compound; symmetry; case; method; remark; volume [Å³/atom]; observed
Nb1 O4 V1; I-4m2; -; PET-OMat-S (machine-learned potential); -; 12.9; -
Ti4VCN4; Immm; +0.8% biaxial strain in the (001) plane; GFN1-xTB (tight binding); -; 8.8; -
Cr1 Fe1 O6 Te1; P42nm; -; PBE+U; -; 11.1; -
NdMn2Si2; I4/mmm; -; PBEsol; -; 15.7; volume 16.99 Å³/atom (diffraction)
O6 Pb2 Ti1 Zr1; Pmm2; -; MACE-MPA-0 (machine-learned potential); doubtful: it relaxed to a cell whose proportions differ from the given one's by over 8%; 14.7; -
Li4LaNbN4; P2/m; -; PET-OMat-S (machine-learned potential); -; 11.5; -
fcc Pt; -; -; EAM (force field); -; 15.1; volume 15.08 Å³/atom (diffraction)
Cd2 Hg1 Mg1 Se4; Pmm2; -3% [010] uniaxial strain; PBE; -; 29.0; -
Ga3 N8 V3; P-6; +1.5% [0001] uniaxial strain; MACE-MPA-0 (machine-learned potential); -; 13.4; -
O4 Ti1 W1; Imm2; under biaxial strain of +2.4% in the (001) plane; PBEsol; -; 16.0; -
MgFeBO4 warwickite; -; -; PBE+U; -; 9.9; -
N3 Nb2 Ta1; P21/m; -2% [001] uniaxial strain; PBEsol; -; 10.4; -
Re4 S1 Te7; Cm; -; rev-vdW-DF2; -; 24.1; -
SbVSe4; P-6m2; spins ferromagnetic; PBE+D3(BJ); -; 22.3; -
La3Al3N2O6; Cm; -2.4% uniaxial strain along [001]; PET-OMat-S (machine-learned potential); -; 15.2; -
O6 Si2 Sn1; C222; -; rigid-ion Morse (force field); -; 16.8; -
Sn5Se4Te; I-4m2; -; PBEsol; -; 28.2; -
Cd2 S1 Se1; P-4m2; -; Stillinger-Weber (force field); -; 26.2; -
Mg2 O3 Zn1; Immm; under biaxial strain of +1.5% in the (001) plane; PBEsol; -; 9.7; -
wurtzite ZnS; P63mc; -2.4% uniaxial strain along [11-20]; PBEsol; -; 19.1; unstrained ZnS (P63mc): volume 19.81 Å³/atom (diffraction)
NiAs-type CrTe; -; under biaxial strain of +1.2% in the (11-20) plane; SevenNet-l3i5 (machine-learned potential); -; 23.6; unstrained CrTe (P63/mmc): volume 21.31 Å³/atom (diffraction)
Ga1 In2 N4 Y1; I4/mmm; -; PBE; -; 12.8; -
Cu8 Ni1 Pt3; Pmmm; -; MACE-MPA-0 (machine-learned potential); -; 12.9; -
Au1 Ga1 O2; P63/mmc; -; PBE; -; 12.5; -